First-principles data

Calculations on the Cu Σ5(210) STGB with B–Nb co-segregation with PBE yield a grain boundary formation energy of -0.928 J m⁻², a work of separation per unit area of 2.98 J m⁻², a segregation energy of the least favorably bound solute of -2.06 eV and a GB excess volume of 0.951 Å.
With r2SCAN, we obtain for a GaTi<sub>2</sub>N MAX phase(10-12) slab a surface formation energy of 2.1 J m⁻².
With r2SCAN, we obtain for GaRhCl6 in C2/c a mean atomic volume of 23 Å³ per atom.
Calculations on Mg(pyz)2(GeF<sub>6</sub>) with r2SCAN-D4 yield a CO<sub>2</sub> binding strength of 48.8 kJ/mol, a C<sub>2</sub>H<sub>2</sub> binding strength of 51.1 kJ/mol and an E<sub>b</sub>(Xe) of 31.1 kJ/mol.
With r2SCAN+rVV10, we obtain for proustite Ag<sub>3</sub>AsS<sub>3</sub> a net magnetization of 0.0 μB/atom.
Experiment gives HfGeTe (P4/nmm) a density of 9.88 g/cm³ (tetragonal, X-ray density). Calculations on HfGeTe in P4/nmm with r2SCAN yield a crystallographic density D<sub>x</sub> of 9.78 g/cm3, an E<sub>compound</sub> − E<sub>competing</sub> phases of 32 meV/atom, an E<sub>coh</sub> of 4.90 eV per atom and a total density of states (TDOS) at E<sub>F</sub> of 0.12 per eV per atom.
Calculations on a Pt<sub>2</sub>CsGe<sub>2</sub>(001) slab in No. 139 with r2SCAN yield a surface formation energy of 0.3 J m⁻².
Calculations on AuPtBa<sub>2</sub> in No. 225 with r2SCAN yield a crystallographic density D<sub>x</sub> of 9.35 g/cm3, an E<sub>compound</sub> − E<sub>competing</sub> phases of 43 meV/atom, an E<sub>coh</sub> of 4.09 eV per atom and a total density of states (TDOS) at E<sub>F</sub> of 0.47 per eV per atom.
Calculations on Al<sub>3</sub>Ir<sub>2</sub>Th in No. 191 with r2SCAN yield a formation energy of -0.9 eV per atom.
With r2SCAN+rVV10, we obtain for a CeCs<sub>2</sub>B<sub>6</sub>O<sub>12</sub>(0001) slab in No. 148 an ionisation energy of 6.0 eV.
Calculations on GaAs: GaAs with 3 As added, in charge state −1, structure f443df with our DFT code (PBEsol) yield an energy difference ΔE with respect to the starting configuration of 0.00 eV.
Calculations on Cr<sub>3</sub>GeC in No. 63 with r2SCAN yield a net magnetization of 0.0 μB/atom.
Calculations on LaGeSbO6 in P312 with r2SCAN yield a mean atomic volume of 13 Å³ per atom.
With r2SCAN, we obtain for Mo2SbSe2 in P21/m a crystallographic density D<sub>x</sub> of 7.72 g/cm3, an E<sub>compound</sub> − E<sub>competing</sub> phases of 46 meV/atom, an E<sub>coh</sub> of 4.19 eV per atom and a total density of states (TDOS) at E<sub>F</sub> of 0.42 per eV per atom.
With VASP (RPBE), we obtain for Rh<sub>3</sub>Pd/Ru(0001) (ε = −0.8%) a d-band centroid of -1.83 eV, an energy of the most favorable exchange with the second layer of 0.40 eV, a vertical distance of OH above the scaling line of 0.02 eV and an ORR overpotential η<sub>ORR</sub> of 1.20 V.
With r2SCAN, we obtain for an Ir<sub>2</sub>Si(012) slab in No. 62 a surface formation energy of 2.3 J m⁻².
With DD-r2SCANH with spin-orbit coupling, we obtain for TaOI<sub>2</sub> in No. 12 a difference between the lowest direct and fundamental band gaps (E<sub>dir</sub> − E<sub>g</sub>) in DD-r2SCANH of 0.15 eV.
Calculations on Si: the Si(001) surface with 2 Br and 1 H added, and 2 Si removed, structure 27df1b with our DFT code (PBEsol) yield an energy difference ΔE with respect to the starting configuration of 0.41 eV.
With a learned potential (on structures that it relaxed and DFT didn't), we obtain for 1:2 ordered perovskite Nb<sub>2</sub>MgBa<sub>3</sub>O<sub>9</sub> (ion: O, by: vacancy, directions: 1) a MLIP energy barrier for oxygen migration via the vacancy mechanism of 0.67 eV.
In experiments on LaCO (C2/m), the formation enthalpy is -1339 kJ/mol for La2O2C2 (CO equilibrium pressure over La2O3 + C). Calculations on LaCO in No. 12 (compare: mixture) with PBEsol yield a PBEsol equilibrium volume of 16.75 Å³ per atom and a formation energy calculated with the PBEsol functional of -1.891 eV per atom.
With r2SCAN, we obtain for ZnRaOTe in No. 63 a crystallographic density D<sub>x</sub> of 7.25 g/cm3, an E<sub>compound</sub> − E<sub>competing</sub> phases of 98 meV/atom and an E<sub>coh</sub> of 3.74 eV per atom.
Calculations on 1.1-micron-thick Ga<sub>2</sub>AsP with 1E15/cm³ doping with VASP (mBJ) (remark: an upper limit) yield a log10 tunneling leakage at breakdown of -20 A/cm².
With r2SCAN-D4, we obtain for Mg-MOF-74 with Ni substituted at 1 of the six metal sites and H on the linker rings a PH<sub>3</sub> binding strength of 91.4 kJ/mol, a mass per unit volume of 0.963 g/cm3, a diameter of the largest included sphere (D<sub>i</sub>) of 11.4 Å and a limiting pore aperture of 10 Å.
With VASP (PBEsol, Makov-Payne), we obtain for threefold-coordinated oxygen vacancy in HfO<sub>2</sub> at Δμ(O) = −3.9 eV a defect relaxation energy for the first captured electron of 1.08 eV, a U (correlation energy) of 0.479 eV and an E<sub>b</sub> of 0.000 eV.
With VASP (r2SCAN), we obtain for +0.6% strained GaAs with Mg doping of 2 × 10¹⁶ cm⁻³ an impurity ionization energy of 19.2 meV, an RMS radius of 4.86 nm and an impurity freeze-out temperature of 82.2 K.
Calculations on NiLaF<sub>7</sub> in No. 4 (element: F, temperature: 800, vacancies: 0) with PET-MAD corrected by r2SCAN+U, by classical dynamics (remark: an upper limit) yield a log10 tracer self-diffusion coefficient of fluorine at 800 K with no defects introduced (DFT-corrected force-field MD, value or upper bound) of -7.59 cm²/s and a log₁₀ σ_F (ionic, 800 K, perfect crystal, value or upper limit) of -2.49 log₁₀ of S/cm.
Calculations on silver homoepitaxy on the (100) surface with +2% lattice strain, a growth temperature of 240 K and a growth rate of 0.05 ML/s with PBE hop and exchange barriers with kinetic Monte Carlo yield a fraction of atoms incorporated into the seed layer by exchange of 0.0 %.
Calculations on CO on NaF(001) with PBE-D3 yield a distance from the adsorption site of 2.77 Å and a shift of the vacuum level of 0.048 eV.
With r2SCAN+rVV10, we obtain for ZrTl<sub>2</sub>Br<sub>6</sub> in No. 128 a calculated band gap of 2.9 eV.
With HSE (33% exact exchange) defect energies in mass action, we obtain for GaAs–GaP alloy (5% GaP) doped with Zn to 10^16 cm⁻³, grown at 700 °C, anion share 0.89 and a hydrogen partial pressure of 10^−2 bar, with a post-growth anneal at 500 °C a dopant supersaturation of -1.23 eV.
Calculations on the Br/Si<sub>3</sub>/H slab under 3% tensile strain at a hole density of 2.4×10¹³ cm⁻² with r2SCAN yield a band gap change due to the Stark effect of 34 meV and a capacitive equivalent thickness of 1.39 nm.
With r2SCAN, we obtain for BePbF<sub>6</sub> in No. 14 a calculated band gap of 3.7 eV.